rhombohedral SnGe2Si7 (R3m), (0001) in-plane biaxial strain of +1.5%
functional: DFT (PBE)
atomic volume: 23.0 Å³ per atom

hexagonal MoMnN2 (P-6m2), (11-20) in-plane biaxial strain of +1%
functional: SevenNet-l3i5 (machine-learned potential)
atomic volume: 9.6 Å³ per atom

trigonal MoWN2 (P3m1)
functional: PET-MAD-S 1.6 (machine-learned potential)
atomic volume: 11.8 Å³ per atom

Hf2GeSiO8 (I-4)
functional: DFT (PBE)
atomic volume: 10.2 Å³ per atom

trigonal Mn2CoFe3 (P3m1)
functional: DFT (PBEsol)
atomic volume: 10.0 Å³ per atom

orthorhombic SnCsClI2 (Pmmm), (001) in-plane biaxial strain of +1%
functional: DFT (PBEsol)
atomic volume: 41.1 Å³ per atom

Sr2HfRuO6 (C2/m), -1% biaxial strain in the (001) plane
functional: DFT (PBE)
atomic volume: 13.0 Å³ per atom

monoclinic AlGaN2 (Cm)
functional: DFT (PBE)
atomic volume: 11.2 Å³ per atom

monoclinic Fe2Mn (C2/m), (010) in-plane biaxial strain of -0.8%
functional: MACE-MPA-0 (machine-learned potential)
atomic volume: 10.5 Å³ per atom

rock salt zirconium nitride (Fm-3m), +1.5% uniaxial strain parallel to [001]
functional: DFT (PBEsol)
atomic volume: 11.9 Å³ per atom
measured: unstrained ZrN (Fm-3m): volume 11.99 Å³/atom (diffraction)

Li2AgCl3 (Immm), +2.4% biaxial strain in the (100) plane
functional: DFT (PBEsol)
atomic volume: 18.4 Å³ per atom

layered perovskite Sr2MoO4 (I4/mmm)
functional: DFT (PBEsol)
atomic volume: 13.8 Å³ per atom

monoclinic Sb4SeTe5 (Cm)
functional: vdW-DF-C09
atomic volume: 31.4 Å³ per atom

monoclinic ZnMgO2 (Pm), (001) in-plane biaxial strain of +1%
functional: PET-OMat-S (machine-learned potential)
atomic volume: 10.1 Å³ per atom

orthorhombic zinc germanium nitride (Pna2_1), (001) in-plane biaxial strain of -2%
functional: PBE+D3
atomic volume: 11.3 Å³ per atom
measured: unstrained ZnGeN2 (Pna21): volume 11.40 Å³/atom (diffraction)

cubic Ru2Th (Fd-3m)
functional: MACE-MPA-0 (machine-learned potential)
atomic volume: 18.9 Å³ per atom
measured: volume 18.67 Å³/atom (diffraction)

monoclinic AlGa2In3P6 (Cm)
functional: DFT (PBEsol)
atomic volume: 22.7 Å³ per atom

rhombohedral zinc tin nitride (ZnSnN2) (R3m)
functional: r2SCAN+rVV10
atomic volume: 13.5 Å³ per atom

orthorhombic MoNb3O8 (Cmmm)
functional: DFT (LDA)
remark: doubtful
atomic volume: 11.3 Å³ per atom

orthorhombic GeSc2Se2Te2 (Imm2), +1% uniaxial strain parallel to [010]
functional: DFT (PBEsol)
atomic volume: 25.5 Å³ per atom

monoclinic Ti2CaBaO6 (Pm), pressure: 4 GPa
functional: PW91
atomic volume: 12.2 Å³ per atom

MoN (P63/mmc), -2% biaxial strain in the (0001) plane
functional: MACE-MPA-0 (machine-learned potential)
atomic volume: 9.7 Å³ per atom
measured: unstrained MoN (P63mc): volume 10.01 Å³/atom (diffraction)

rhombohedral GaInNAs (R3m)
functional: DFT (PBE)
atomic volume: 19.7 Å³ per atom

ZrSiC2 (R3m)
functional: PET-OMat-S (machine-learned potential)
atomic volume: 13.6 Å³ per atom